crystal & space group & case & functional & result & expt. \\
\hline
ordered AuGaTe$_{1.5}$Se$_{0.5}$ & #5 & under biaxial strain of -2.4% in the (001) plane & PBEsol & lowest optical phonon at the zone centre (negative if imaginary) 10.62 cm⁻¹ & - \\
MgSc4C2S & P-6m2 & - & PET-OMat-S (machine-learned potential) & lowest optical phonon at the zone centre (negative if imaginary) 77.03 cm⁻¹ & - \\
Sn & #63 & - & r2SCAN & volume 38.1 Å³/atom & Sn (I41/amd): volume 27.06 Å³/atom (298 K, diffraction) \\
HfTiWC$_{2}$ & #160 & - & HSE06 & energy of formation -0.70 eV/atom & - \\
Sc$_{2}$TiN$_{2}$ & #71 & using the Sc$_{2}$ZrN$_{2}$ cell parameters & PBEsol & phonon-limited resistivity at 300 K 39.8 μΩ cm & - \\
NbVO$_{5}$ & #11 & - & r2SCAN+D3(BJ)-ATM & energy of formation -2.61 eV/atom & - \\
RhPdZnGa & #99 & - & WC & density of states within about 0.2 eV of the Fermi level 0.341 states/eV per atom; mean Fermi velocity 5.664 10⁵ m/s & - \\
YHfAg & P21/m & - & PBEsol & volume 22.4 Å³/atom & - \\
BeGePAs & #24 & - & r2SCAN & lowest optical phonon at the zone centre (negative if imaginary) 123.7 cm⁻¹; mean lattice thermal conductivity at 300 K 45.87 W/(m K); mean lattice thermal conductivity at 300 K with a single isotope of each element 51.10 W/(m K) & - \\
Mn2AlB2 MAB phase & Cmmm & +3% biaxial strain in the (001) plane, other dimensions held & r2SCAN+rVV10 & density of states within about 0.2 eV of the Fermi level 0.708 states/eV per atom; spin polarisation near the Fermi level -47.09 %; largest spin moment on one atom 2.285 μB & unstrained Mn2AlB2 (Cmmm): ordered moment 0.71 μB (for Mn, 1.6 K, neutron powder diffraction) \\
ordered In$_{0.2}$Ga$_{0.8}$P$_{0.6}$As$_{0.4}$ & #160 & - & LDA & hole mass (harmonic mean over directions) 0.130 m_e & - \\
YSc$_{2}$AlN$_{4}$ & #47 & - & r2SCAN+SOC & calculated smallest direct gap 0.730 eV & - \\